DFT results

compound & symmetry & system & functional & remark & result & experimental value \\
\hline
YSc$_6$Se$_8$ & #139 & $\mathrm{Cl_{Se}}$ center (6-fold site), 1 in 16 & HSE & - & average DOS within approximately ±0.4 eV of the Fermi level 0.291 states/eV per atom & - \\
Cu$_2$O & #63 & - & r²SCAN & - & volume 13.1 Å3/atom & Cu2O (Pn-3m): volume 12.96 Å³/atom (diffraction) \\
NaAcTe$_2$ (11$\bar{2}$0) surface & #166 & 7.1 Å film & HSE & - & computed E$_g$ 1.80 eV & - \\
Sc$_3$RuAl$_3$Sn$_2$ (10$\bar{1}$0) surface & #189 & 18.0 Å film & GGA-PBEsol & - & E$_{surf}$ 1.27 J/m² & - \\
LaAlGeO5 & C2/c, monoclinic & - & HSE & - & computed max. energy gap near E$_F$ 5.532 eV; computed HOMO-LUMO gap 5.532 eV & - \\
LaCuOTe & #129 & $\mathrm{V_{Te}}^{0}$ center, 32-atom cell & HSE & - & computed max. energy gap near E$_F$ 1.700 eV; computed HOMO-LUMO gap 1.700 eV & undoped LaCuOTe (ZrCuSiAs type, P4/nmm): band gap 2.3 eV \\
Ca4LaB3O10 & Cm & S substituting for O (site 2 of 6), 1 in 20 & SCAN+rVV10 & doubtful: it includes the strain energy of another functional's geometry & substitution energy E$_{sub}$ 3.98 eV & - \\
CoNi$_2$Te$_2$ (010) surface & #72 & 20.7 Å film & r2SCAN+rVV10 & - & average DOS within approximately ±0.2 eV of the Fermi level 0.630 states/eV per atom & - \\
Fe$_2$CoAl$_4$ & #139 & $\mathrm{In_{Al}}$ center, 1 in 16 & GGA-PBEsol & doubtful: the average over energy may be far from the value at the Fermi level itself, and can even change the other way & average DOS within approximately ±0.4 eV of the Fermi level 0.776 states/eV per atom & - \\
Ti$_4$IrCo & #123 & - & r²SCAN & - & length of lattice vector a 3.032 Å; lattice parameter c 9.689 Å & - \\
ScZr$_3$Sn$_2$ & #115 & $\mathrm{V_{Sn}}^{0}$ center, 24-atom cell & r²SCAN & - & average DOS within approximately ±0.4 eV of the Fermi level 0.892 states/eV per atom & - \\
Rb3MgH5 & I4/mcm & Sb substituting for Mg, 1 in 4 & r2SCAN+D3(BJ) & - & substitution energy E$_{sub}$ 2.71 eV & - \\